Calculated properties

Crystal	Symmetry	Method	Remark	Result	measured
lithium scandium bromide LiScBr₄	P2/c	DFT-HSE06	-	calculated Eg^dir 4.38 eV	-
potassium lanthanum double tungstate (KLaW₂O₈)	C2/m	DFT-HSE06	-	calculated Eg^dir 5.26 eV	-
HfP₄O₁₂	Pbcn	DFT-HSE06	-	calculated Eg^dir 7.18 eV	-
BiSb₃Se₆	P2₁/m	r²SCANh	-	calculated Eg^dir 1.20 eV; calculated density 5.87 g/cm³; energy above the lowest-energy combination of other phases 24 meV atom⁻¹	-
CuMgInTe3	Cm	DFT-HSE06	-	calculated Eg^dir 1.37 eV; calculated band gap in the presence of spin-orbit coupling 1.18 eV	-
CrNiPr₂Sr₂O₈	Amm2	DFT-HSE06	4f levels left out	calculated Eg^dir 1.86 eV	-
GaAgOS	P2₁/c	DFT-HSE06	-	calculated Eg^dir 2.07 eV	-
strontium yttrate (SrY₂O₄)	Pnma	HSEsol	-	calculated Eg^dir 5.24 eV; calculated band gap in the presence of spin-orbit coupling 5.24 eV; calculated density 5.51 g/cm³; energy above the lowest-energy combination of other phases -7 meV atom⁻¹	band gap = 6.1 eV (vacuum-ultraviolet reflectance), density = 5.28 g/cm³ (polycrystal, 298 K, 98.8% dense, geometric measurement)
strontium iridium phosphide SrIr₂P₂	P3₂21	DFT-HSE06	-	calculated Eg^dir 0.62 eV; calculated band gap in the presence of spin-orbit coupling 0.51 eV	-
strontium aluminum arsenide Sr₃Al₂As₄	C2/c	DFT-HSE06	-	calculated Eg^dir 1.80 eV	-
stannite SnHgCu₂S₄	-	DFT-HSE06	-	calculated Eg^dir 0.71 eV; calculated band gap in the presence of spin-orbit coupling 0.71 eV	band gap = 0.83 eV (powder, UV/Vis/NIR diffuse reflectance), optical gap = 0.9 eV (at an unstated temperature)
GeSeS	P2₁/c	DFT-HSE06	-	calculated Eg^dir 2.95 eV	-